First-principles data

MS1 run on monoclinic AgBS2 (C2/c, #15) finished: effective mass of electrons = 0.81 m₀
HISS run on rhombohedral Ti2AlC (R-3m, #166) (remark: without LO-TO splitting) finished: highest Γ-point phonon frequency = 683 1/cm
evGW0@r2SCAN run on orthorhombic KNaCu2Br4 (I222, #23) finished: computed direct band gap = 4.646 eV
PBEsol run on cubic SrAu2 (Fd-3m, #227), lattice fixed to that of SrPd2 finished: density of electronic states g(E) within roughly 0.2 eV on either side of the Fermi level = 0.537 states/eV per atom, unscreened plasma energy averaged over polarisation directions = 4.372 eV, direction-averaged resistivity scaling figure of merit (ρ_0λ) = 15.24 10⁻¹⁶ Ω m²
BEEF-vdW run on triclinic Zn2GeSiBiSb3 (P1, #1) finished: formation energy from the elements = 0.05 eV atom⁻¹
PBEsol run on tetragonal SrAg2Se2 (I4/mmm, #139) finished: computed direct band gap = 0.564 eV
HSE06 run on D022 TaPd3 (remark: doubtful: it includes the strain energy of another functional's geometry) finished: formation energy from the elements = -0.62 eV atom⁻¹; vs lab value: formation enthalpy -144.4 kJ/mol (direct synthesis calorimetry at 1473 K)
HISS run on rhombohedral TlYTe2 (R3m, #160), lattice fixed to that of TlBiTe2 finished: computed band gap E_g = 1.37 eV
PET-MAD-S 1.6 (machine-learned potential) run on cubic Cd2Ge (Fm-3m, #225) finished: lowest optical-branch frequency at the BZ center (negative for an imaginary mode) = 95.72 1/cm
SevenNet-l3i5 (machine-learned potential) run on La2InFeO6 (R-3) (remark: not the ground state) finished: lowest optical-branch frequency at the BZ center (negative for an imaginary mode) = 51.55 1/cm
EAM (force field) run on tetragonal Ni2PtCo (P4/mmm, #123) (remark: without LO-TO splitting) finished: highest Γ-point phonon frequency = 285 1/cm
r2SCAN run on NiAl4Ga (P4/mmm), on the lattice of NiAl4Si finished: lowest optical-branch frequency at the BZ center (negative for an imaginary mode) = 156.8 1/cm
AM05 run on monoclinic Si (C2/m, #12), +3% (001) biaxial strain (remark: doubtful: the gap is so narrow that the bands may be crossed or inverted) finished: computed direct band gap = 0.101 eV; vs lab value: unstrained Si (Fd-3m): smallest direct gap 3.4 eV (300 K)
GAM run on tetragonal NbNi2Al3 (P4/mmm, #123) finished: elastic stiffness c33 = 213.1 GPa, elastic stiffness c44 = 138.3 GPa, ν (Hill average) = 0.251, v_L (polycrystal) = 6.848 km s⁻¹, polycrystalline shear wave velocity = 3.950 km s⁻¹, Debye temperature from elastic constants = 548.4 K
r2SCAN run on ScAu2Sb (P4/mmm) finished: in-plane ρλ product = 14.26 10⁻¹⁶ Ω m², out-of-plane (c-axis) ρλ product = 15.52 10⁻¹⁶ Ω m²
r2SCAN run on cubic ordered PdIn0.5Al0.5 (Fm-3m, #225) (remark: doubtful) finished: Fermi velocity averaged over the Fermi surface = 11.52 10⁵ m/s